DFT results

Formula & Space group & Case & Theory & Remark & Result & experiment \\
\hline
WSSe & P-3m1 & sheet, 1 layer & optB88-vdW & doubtful: it includes the strain energy of another functional's geometry & E$_{form}$ -0.67 eV/atom & - \\
InAlO$_{3}$ & R32, #155 & - & PBEsol & doubtful: it includes the strain energy of another functional's geometry & E$_{form}$ -2.30 eV/atom & - \\
SnGe3O8 & Cmmm & - & PBE & - & length of lattice vector a 6.419 angstrom; b lattice parameter 6.513 angstrom; lattice constant c 5.999 angstrom & - \\
Ti2CN & R-3m & (11-20) surface, 6.0 Å film & PET-MAD-S 1.6 (machine-learned potential) & - & surface formation energy 3.44 J m-2 & - \\
L10 NiZn & P4/mmm & (110) surface, 5.8 Å film & PBE & - & avg. NN distance r$_{NN}$ 2.477 angstrom; height difference between the highest and lowest nuclei in the film 3.999 angstrom; shortest nearest-neighbor distance 2.421 angstrom & - \\
(110)-oriented L10 NiFe surface & - & d$_{slab}$ = 8.7 Å & WC & - & magnetization M 1.67 μB per atom & - \\
Au$_{2}$Ag & - & thin (0001)-oriented layer, approximately 14 Å thick, {111} in cubic notation, with palladium replacing the outermost gold & r2SCAN & - & WF 5.16 eV & - \\
(11$\bar{2}$0)-oriented La$_{2}$Al$_{2}$I surface & P6$_{3}$/mmc, #194 & d$_{slab}$ = 4.4 Å & r2SCAN+SOC & - & N(E) within ~0.2 eV of E$_{F}$ 0.931 states/eV per atom & - \\
(11$\bar{2}$0)-oriented Cd$_{5}$S$_{2}$SeTe$_{2}$ surface & R3m, #160 & d$_{slab}$ = 4.3 Å & LAK & doubtful: it includes the strain energy of another functional's geometry & surface formation energy 0.26 J m-2 & - \\
LiAgI$_{2}$O$_{6}$ & P3, #143 & - & PBE+D3(BJ) & - & harmonic mean of the directional hole effective masses 1.755 mₑ & - \\
bixbyite indium sesquioxide & Ia$\bar{3}$, #206 & Cd-for-In substitution ($\mathrm{Cd_{In}}$) (site 2 of 2), 1/16 substitution & MS2 & - & total magnetic moment per cell 1 μ_B; maximum atom-resolved spin moment 0.102 μ_B & - \\
(110)-oriented silver gallium ditelluride surface & I$\bar{4}$2d, #122 & d$_{slab}$ = 4.4 Å & PBEsol & - & avg. NN distance r$_{NN}$ 2.579 angstrom; height difference between the highest and lowest nuclei in the film 3.312 angstrom; shortest nearest-neighbor distance 2.535 angstrom & - \\
GaYO3 & R-3c & - & PBE & - & computed energy gap 3.71 eV & - \\
ordered Hg$_{0.5}$Zn$_{0.5}$Te & P$\bar{4}$m2, #115 & - & HSE06 & - & computed energy gap 0.90 eV & - \\
(11$\bar{2}$0)-oriented SrAs$_{2}$O$_{6}$ surface & P$\bar{3}$1m, #162 & d$_{slab}$ = 4.9 Å & PBEsol & - & VBM depth below vacuum 6.59 eV & - \\
Sb4Se3Te3 & C2/m & (010) surface, 6.2 Å film & PBEsol & doubtful: the cell's symmetry or starting geometry may have kept it from a lower structure & electron affinity χ 4.74 eV & - \\
TiRu2 & I41/amd & (001) surface, 5.9 Å film & PBEsol & - & WF 4.81 eV & - \\
orthorhombic palladium diselenide & - & neutral Li in an interstitial position ($\mathrm{Li_{i}}$), 24-atom cell, Se-rich growth conditions & r2SCAN & doubtful: it includes the strain energy of another functional's geometry & formation energy -0.51 eV & - \\
fcc gold & - & - & r2SCAN & - & N(E) within ~0.2 eV of E$_{F}$ 0.273 states/eV per atom; Fermi-surface average of v$_{F}$ 14.23 10⁵ m/s & - \\
(11$\bar{2}$0)-oriented SnSi$_{2}$Ge$_{3}$ surface & P3m1, #156 & H-passivated thin film, t = 6.0 Å & r2SCAN & - & electron affinity χ 3.12 eV & - \\
(10$\bar{1}$0)-oriented BaCu surface & P6$_{3}$/mmc, #194 & d$_{slab}$ = 11.6 Å & PBE & - & avg. NN distance r$_{NN}$ 2.857 angstrom; height difference between the highest and lowest nuclei in the film 10.18 angstrom; shortest nearest-neighbor distance 2.454 angstrom & - \\
wurtzite ZnSe & P63mc & (11-20) surface, 6.1 Å film & r2SCAN & - & VBM depth below vacuum 6.18 eV & ZnSe (F-43m): ionisation energy 6.82 eV (vacuum-cleaved surface) \\
(11$\bar{2}$0)-oriented ordered Sn$_{0.25}$Si$_{0.75}$C surface & R3m, #160 & d$_{slab}$ = 6.4 Å & HSEsol & - & computed energy gap 1.25 eV & - \\
PbSe & Cmcm & sheet, 4 layers & LDA & - & electron affinity χ 3.84 eV & PbSe (Fm-3m): electron affinity 4.2 eV \\
rock-salt HfN & Fm-3m & S substituting for N, 1 in 27 & PBE & doubtful & substitution energy E$_{sub}$ 3.04 eV & - \\
NaLiTaNbO$_{6}$ & R3, #146 & Pb-for-Li substitution ($\mathrm{Pb_{Li}}$), 1/4 substitution & PBE & - & length of lattice vector a 5.540 angstrom; lattice constant c 13.88 angstrom; average nearest-neighbor distance at the 6-coordinate dopant site 2.586 angstrom; lattice volume change on a per-atom basis 5.157 % & - \\
Ti$_{3}$VO$_{8}$ & Pm, #6 & neutral vacancy on the O sublattice ($\mathrm{v_{O}}$) (site 6 of 8), 24 atoms per supercell, pure elements as reference & PBE & - & formation energy 5.80 eV & - \\
ordered Hf$_{0.75}$Zr$_{0.25}$O$_{2}$ & P$\bar{4}$2m, #111 & neutral vacancy on the O sublattice ($\mathrm{V_{O}}$) (10-fold site), 24 atoms per supercell, pure elements as reference & SevenNet-0+D3(BJ) (machine-learned potential) & - & formation energy 6.67 eV & - \\
LaNi$_{2}$Ge$_{2}$ & I4/mmm, #139 & neutral vacancy on the La sublattice ($\mathrm{V_{La}}$), calculated in a cell of 25 atoms & PBEsol & doubtful: the average over energy may be far from the value at the Fermi level itself, and can even change the other way & N(E) within ~0.4 eV of E$_{F}$ 0.757 states/eV per atom & - \\
(11$\bar{2}$0)-oriented delta-tungsten mononitride surface & P$\bar{6}$m2, #187 & d$_{slab}$ = 5.7 Å & PET-MAD-S 1.6 (machine-learned potential) & - & surface formation energy 1.91 J m-2 & - \\
boron nitride & P$\bar{6}$m2, #187 & freestanding sheet, 3-layer stack & LDA & - & computed minimum direct band gap 4.437 eV & BN (hexagonal layered, P63/mmc): smallest direct gap 6.36 eV (film, 300 K, photocurrent excitation spectroscopy) \\
rutile MgF2 & P42/mnm & (100) surface, 11.6 Å film & LDA & - & computed energy gap 6.32 eV & bulk MgF2 (P42/mnm): band gap 12.4 eV (reflectance) \\